## CaWF6 in Fm-3m, cubic
TM results
density of states within about 0.2 eV of the Fermi level: 1.845 states/eV per atom

## TlCdZrF7 in Cmcm, orthorhombic, neutral antisite Tl on the Zr sublattice (Tl_{Zr}), calculated in a cell of 40 atoms
r2SCAN+rVV10 results
net spin moment of the cell: 1 μB
largest spin moment on one atom: 0.200 μB

## (100)-oriented W5Mo7 surface in C2/m, monoclinic, 6.7 Å thick film
r2SCAN+SOC results
remark: doubtful
density of states within about 0.2 eV of the Fermi level: 0.768 states/eV per atom

## Be2La2O5 in C2/c, monoclinic, N at the O position (N_{O}) (site 3 of 4), 1-in-20 replacement
HSE06 results
computed widest gap near the Fermi level: 3.164 eV
computed gap between filled and empty levels: 2.145 eV
net spin moment of the cell: 1 μB
largest spin moment on one atom: 0.556 μB

## gallium(II) sulfide (GaS) in Cm, monoclinic
PET-MAD-S 1.6+D3(BJ) (machine-learned potential) results
bulk modulus: 37 GPa
measured: GaS (P63/mmc): bulk modulus = 37 GPa

## HfTi2VO8 in Cm, monoclinic, N at the O position (N_{O}) (site 2 of 8), 1-in-32 replacement
HSE06 results
remark: doubtful
computed widest gap near the Fermi level: 0.776 eV

## Y3Zn2Ga in P4/mmm, tetragonal, neutral antisite Y on the Zn sublattice (Y_{Zn}), calculated in a cell of 24 atoms
OFR2 results
density of states within about 0.4 eV of the Fermi level: 0.920 states/eV per atom

## tetragonal strontium hafnate in I4/mcm, tetragonal, Ru at the Sr position (Ru_{Sr}), 1-in-6 replacement
PBEsol results
net spin moment of the cell: 3.997 μB
largest spin moment on one atom: 3.198 μB

## K2ZrTaO6 in Fm-3m, cubic, neutral Zr vacancy (V_{Zr}), pure-element reservoirs, 40-atom supercell
PBEsol results
defect formation energy: 17.81 eV

## CeSF in P4/nmm
PBEsol results
computed band gap: 0.00 eV
measured: optical gap = 2.08 eV (at an unstated temperature, by optical spectroscopy)

## (11-20)-oriented CoPt2O6 surface in P-31m, trigonal, 10.2 Å thick film
HISS results
net moment: 0.44 μB/atom

## HfZrSSe3 in Cm, monoclinic, sheet, thickness of 2 layers
HSE06+D3 results
remark: doubtful
ionization energy: 6.29 eV

## Fr2VOF5 in I4mm, tetragonal, N at the O position (N_{O}), 1-in-4 replacement
HSE06 results
computed gap between filled and empty levels: 1.986 eV
net spin moment of the cell: 1 μB
largest spin moment on one atom: 0.917 μB

## Rh5In6 in Immm
HSEsol results
computed band gap: 0.00 eV

## (100)-oriented LaIr2GaGe surface in P4/nmm, tetragonal, 12.6 Å thick film
MS-PBEl results
density of states within about 0.2 eV of the Fermi level: 0.540 states/eV per atom

## Hg4ZnSeTe4 in I-4, tetragonal, Ga at the Hg position (Ga_{Hg}), 1-in-12 replacement
HSE06 results
remark: doubtful: it includes the strain energy of another functional's geometry
substitution energy: 0.34 eV